DFT results

Task: estimate the r2SCAN+rVV10 result for Ca3Pd2Bi3(041) [Cmcm].
Answer: surface energy 0.71 J/m2

Task: estimate the HSE06 hybrid DFT result for α-Si3N4 [P31c].
Answer: volume 10.4 Å³/atom
Measurements on Si3N4 (P31c) find a volume of 10.49 Å³/atom (diffraction).

Task: estimate the evGW0 from r2SCAN result for Cd2ZnS3 [Cmc21].
Answer: least direct gap by evGW0 2.92 eV

Task: estimate the revTPSS result for a F interstitial defect (F_i) in Ti3Cu2 [I4/mmm].
Answer: binding energy of one added F atom 3.44 eV, volume that one added F atom takes up 6.7 Å³ and change of the cell's net moment with one F atom added 0.00 μB

Task: estimate the r2SCAN+rVV10 result for ZrPdCu [I4mm].
Answer: density 8.97 g/cm³, energy above competing phases 7 meV/atom, cohesive energy 5.35 eV/atom and states at Fermi level 0.44 per eV per atom

Q: What does r2SCAN+rVV10 give for GaAlSe3 [Cc]?
A: The density is 4.50 g/cm³, the energy above competing phases is 5 meV/atom and the cohesive energy is 3.82 eV/atom.

Task: estimate the r2SCAN meta-GGA result for scheelite-type AgReO4(213).
Answer: surface energy 0.27 J/m2

Q: What does r2SCAN meta-GGA give for Sc5N4(0001) [R-3m]?
A: The surface energy is 1.71 J/m2.

Q: What does r2SCAN meta-GGA give for the (100) surface of Ca3Ga2O6 [P21/c]?
A: The surface energy is 0.58 J/m2.

Q: What does r2SCAN meta-GGA give for Sc6SbSe5 [C2/m]?
A: The bulk modulus is 84 GPa.

Task: estimate the r2SCAN meta-GGA result for Sr23PbHf4O32(001) [Cmmm].
Answer: surface energy 0.65 J/m2

Task: estimate the r2SCAN meta-GGA result for the (021) surface of Pt2PdSi [Cmcm].
Answer: work function 5.08 eV

Task: estimate the r2SCAN+rVV10 result for Li2BaBi2 [I4/mmm].
Answer: density 6.60 g/cm³, energy above competing phases 17 meV/atom, cohesive energy 2.93 eV/atom and states at Fermi level 0.14 per eV per atom

Q: What does r2SCAN+rVV10 give for Sr3Ag3In8 [Immm]?
A: The net magnetic moment is 0.00 μB/atom.

Q: What does the study of a defect in DD-RSH-CAM (with r2SCAN+rVV10's lattice and size correction) give for a Zn interstitial defect (Zn_i) in ordered CdTe0.875Se0.125 [F-43m]?
A: The defect's donor level by DD-RSH-CAM, below the conduction-band bottom is 0.26 eV and the defect's deepest level by DD-RSH-CAM, from the nearer band edge is 0.26 eV.

Task: estimate the r2SCAN meta-GGA result for the (111) surface of SrPd2Ga2 [P4/nmm].
Answer: surface energy 1.02 J/m2